DFT results

crystal  space group  method  volume [Å³/atom]  expt.
Sc2RhAl3  P63/mmc  r2SCAN  17  -
CsKSr2F6  Pmc21  r2SCAN  20  -
Cs3Mo2Cl9  R3m  r2SCAN+rVV10  28  Cs3Mo2Cl9 (P63/mmc): volume = 29.07 Å³/atom (diffraction)
La9Mg5Al2  P4/mmm, tetragonal  r2SCAN  31  -
CsCaBi  Pnma, orthorhombic  r2SCAN+rVV10  41  -
KNaCrO4  P3m1  r2SCAN  15  -
Li9Pd2O4F5  Immm, orthorhombic  r2SCAN+rVV10  9  -
Tl2Hg3Ge2Se8  P222, orthorhombic  r2SCAN+rVV10  28  -
CsKZrF6  P3m1, trigonal  r2SCAN  18  -
spinel cobalt ferrite  Fd-3m, cubic  PBE  10  -
ScMgPt2  Fm-3m, cubic  PBE  17  -
Rb2PtS7  P21/m  r2SCAN+rVV10  25  -
AlCrSbO6  C2/m  r2SCAN+U  10  -
SrPdB2O5  P1, triclinic  r2SCAN  12  -
BaCuSb  P63/mmc  r2SCAN  29  -
Cs3AgO  P63/mmc, hexagonal  r2SCAN  41  -
LuIr2Si  R-3m, rhombohedral  PBE  17  -
SrMg2Bi2  P-3m1, trigonal  r2SCAN+rVV10  32  -
CaFeGe2O6  C2/c, monoclinic  r2SCAN+U  12  -
LaVOSe2  C2/m, monoclinic  r2SCAN  19  volume = 19.20 Å³/atom (293 K, diffraction)
RbFeOF2  Cm, monoclinic  r2SCAN+U  14  -
Lu(SeO3)F  P21/m, monoclinic  r2SCAN  16  -
K2BaFe6O11  P4bm, tetragonal  r2SCAN  16  -
ScW2O6  P42/mnm, tetragonal  r2SCAN  11  -